DFT results

[rev-vdW-DF2] BeGeF₄ (Pnma) (remark: doubtful): hole mass (harmonic mean over directions) = 3.491 m_e
[SCAN] ordered Ge₀.₇₅Si₀.₂₅O₂ (C2/m): calculated smallest direct gap = 2.970 eV
[PBEsol] InNi₄Si (P-6m2): formation energy = -0.24 eV/atom
[PBE] ordered Hf₀.₇₅Zr₀.₂₅O₂ (P-42m), +0.8% (001) biaxial strain: energy relative to the unstrained cell = 2.332 meV/atom, mean in-plane stress, positive in tension = 4.332 GPa
[r2SCAN] In₂GaBN₄ (Pm): hole mass (harmonic mean over directions) = 0.330 m_e
[LDA] Al₃B₅N₈ (P3m1): density of states within about 0.4 eV of the Fermi level = 0.191 states/eV per atom
[PBE] Ni₅Co₃B₄ (Amm2), 8 GPa: density of states within about 0.4 eV of the Fermi level = 0.891 states/eV per atom, spin polarisation near the Fermi level = -17.87 %, largest spin moment on one atom = 0.583 μB
[HSE06@PBE] trigonal GeSb₄Te₇, applied [11-20]–[0001] shear of +4.5% (remark: doubtful: the step to a band edge, which was taken from another method's bands, may not hold here): calculated smallest direct gap = 0.224 eV
[PBEsol] GeSb₂SeTe₃ (Imm2): volume = 30.1 Å³/atom
[LDA] Al₃In₃PAs₅ (P3m1), -1.5% (0001) biaxial strain: hole mass (harmonic mean over directions) = 0.140 m_e, energy relative to the unstrained cell = 5.133 meV/atom, mean in-plane stress, positive in tension = -2.251 GPa
[WC] VSe₂, atomically thin sheet: density of states within about 0.2 eV of the Fermi level = 0.571 states/eV per atom, spin polarisation near the Fermi level = -10.63 %, largest spin moment on one atom = 0.528 μB
[PBE] HfZnCu₂O₄ (P-3m1): formation energy = -1.45 eV/atom
[r²SCAN+SOC] rock-salt SnS (Fm-3m): volume = 24.4 Å³/atom; vs observed: volume = 24.39 Å³/atom (diffraction)
[PBEsol] ordered ScGa₀.₅Al₀.₅O₃ (R3): hole mass (harmonic mean over directions) = 1.586 m_e
[PET-OMat-S (machine-learned potential)] Fe₂Pd (Fmmm): shear modulus (Hill average) = 20.11 GPa, Young's modulus (Hill average) = 57.77 GPa, Poisson's ratio (Hill average) = 0.436, longitudinal speed of sound in a polycrystal = 4.404 km/s, transverse speed of sound in a polycrystal = 1.484 km/s, elastic Debye temperature = 212.6 K
[PBE] L21 AlFe₂V: lowest optical phonon at the zone centre (negative if imaginary) = 231.5 cm⁻¹
[LDA] CaF2-type CoSi₂, -0.5% (111) biaxial strain: calculated band gap = 0.00 eV
[GW (G0W0 from PBE)] 1T-SnSe₂, applied [1-100]–[0001] shear of +5.4%: calculated band gap = 1.10 eV; vs observed: unstrained SnSe2 (P-3m1): band gap = 1.0 eV
[rev-vdW-DF2] PbWS3Se (P3m1), on the lattice of SnWS3Se: density of states within about 0.2 eV of the Fermi level = 0.344 states/eV per atom
[GLLB-SC] ZrGe₂N₄ (R3m): calculated band gap = 1.99 eV
[PBEsol] NbPbCaLiO₆ (F-43m) (remark: without LO-TO splitting): highest zone-center phonon frequency = 869 cm-1
[PBEsol] HgSnPb₂Te₄ (P4/mmm): volume = 31.3 Å³/atom
[PBE] Al₃Ti₂C₄ (P6₃/mmc), -0.5% (11-20) biaxial strain: volume = 10.8 Å³/atom
[WC] Sn (Pm-3m): volume = 27.8 Å³/atom; vs observed: Sn (I41/amd): volume = 27.06 Å³/atom (298 K, diffraction)